formula & symmetry & theory & remark & result & experimental value \\
\hline
P2O2Cl2F2 & P-1 & r²SCAN+D4 & - & net magnetization 0.00 Bohr magnetons per atom & - \\
Cs2HfF6 & P-3m1 & an optimally tuned hybrid with spin-orbit coupling & - & calculated electronic band gap 12.45 eV & - \\
double perovskite Cs2NaSmCl6 & - & r²SCAN+rVV10 & 4f moments left out & net magnetization 0.00 Bohr magnetons per atom & - \\
CuAlO2 & I-4m2, No. 119 & r2SCAN & - & calculated minimum direct band gap 3.01 eV & - \\
Rh3Al & Pm-3m, No. 221 & r2SCAN & - & enthalpy of formation -0.48 eV/atom & - \\
Fe2CoPd & Fm-3m, No. 225 & r2SCAN & - & net magnetization 2.15 Bohr magnetons per atom & - \\
Nb2CoRhB2 & P21/m, No. 11 & r2SCAN & - & net magnetization 0.00 Bohr magnetons per atom & - \\
orthorhombic RuB2 & - & r2SCAN & - & shear modulus G 181 GPa; Young's modulus of elasticity 451 GPa & Young's modulus 366 GPa (polycrystal, nanoindentation) \\
Ta3CP & Cmcm, No. 63 & r2SCAN & - & crystallographic density Dx 14.02 g cm⁻³; cohesive energy (E_coh) 7.73 eV/atom; D(EF) 0.479 per eV per atom & - \\
Mg2Cd3Pb4 & I4/mmm, No. 139 & r2SCAN & - & cell volume per atom 25.7 Å^3/atom & - \\
PbPo & Fm-3m & HSE06 & - & calculated electronic band gap 0.65 eV & - \\
LuOBr & P4/nmm, No. 129 & r²SCAN+D4 & - & enthalpy of formation -3.17 eV/atom & - \\